DFT results

Task: estimate the r²SCAN+rVV10 result for the (110) surface of SOF2 [P21/c].
Answer: surface energy γ 0.13 J/m2

Q: What does rev-vdW-DF2 give for Ge4AsTe4 [Cm]?
A: The calculated VBM–CBM gap is 0.31 eV.

Task: estimate the DFT (r2SCAN) result for SmAcBe2O5 [C2] (remark: without LO-TO splitting).
Answer: highest Γ-point phonon frequency 869 cm⁻¹

Task: estimate the DFT (r2SCAN) result for BaSr3Cu2O6 [Pmm2].
Answer: G-modulus 53 GPa and modulus of elasticity 136 GPa

Q: What does r²SCANh give for La3CI6 [P-1]?
A: The cell volume per atom is 41.2 Å^3/atom.

Experimentally, Ag (Fm-3m) has a volume of 17.05 Å³/atom (293 K, diffraction).
Task: estimate the DFT-PBEsol result for Ag [Pnnm].
Answer: cell volume per atom 16.8 Å^3/atom

Task: estimate the HSE06+D3 result for ZnGa4Se5 [P-3m1].
Answer: calculated VBM–CBM gap 1.55 eV

Task: estimate the r²SCAN+rVV10 result for RhBi3 [Pnma].
Answer: net magnetic moment μ 0.00 μB per atom

Task: estimate the DFT (r2SCAN) result for Hf8Tl3PbC4 [Pmm2].
Answer: G-modulus 94 GPa and modulus of elasticity 229 GPa

Task: estimate the r²SCAN+rVV10 result for Al3SbTe3 [Amm2].
Answer: E_f -0.37 eV per atom

Q: What does r²SCAN+rVV10 give for ordered In0.25Al0.75As [I-42m]?
A: The E_f is -0.54 eV per atom.

Q: What does phonons at Γ and the response to a field (r²SCAN) give for AgCuAl2Se4 [I-42m]?
A: The static dielectric constant used in AMSET is 8.7 and the effective polar phonon frequency in energy units is 38 meV.

Experimentally, SrO2 (tetragonal, I4/mmm) has a density of 4.71 g/cm³ (X-ray density).
Q: What does DFT (r2SCAN) give for SrO2 [Pa-3]?
A: The mass density is 4.17 g/cm3, the E_hull (compound itself excluded from the hull) is 110 meV/atom and the cohesive energy (E_coh) is 4.48 eV per atom.

Q: What does r²SCAN+rVV10 give for a (20-1) slab of BiInS2 [P2_1/m]?
A: The surface energy γ is 0.53 J/m2.

As measured, WS2 (P63/mmc) has a highest zone-centre phonon of 438 cm⁻¹ (at 300 K, by infrared reflectance, on a pressed pellet).
Task: estimate the HSE06+D3 result for WS2 [P6_3/mmc].
Answer: HSE06-calculated scattering efficiency S of the strongest Raman band above 50 cm⁻¹ 2467.5 10⁻⁹ per cm and steradian, HSE06-calculated total Raman efficiency S_tot for shifts above 50 cm⁻¹ without LO lines 4663.1 10⁻⁹ per cm and steradian, fraction of the total integrated Raman intensity in the strongest peak (HSE06) 53 % and highest Γ-point phonon frequency without LO–TO splitting (HSE06) 471 cm⁻¹

Q: What does DFT (r2SCAN) give for K4ZnGa12P10 [I-43m] (temperature: 300)?
A: The 4ph scattering rate Γ_4ph normalised by the total rate for heat-carrying modes at room temperature (BTE with r2SCAN force constants) is 6.7 % and the phonon MFP at 50% of cumulative κ_L at room temperature from the Boltzmann transport equation with r2SCAN is 91.2 nm.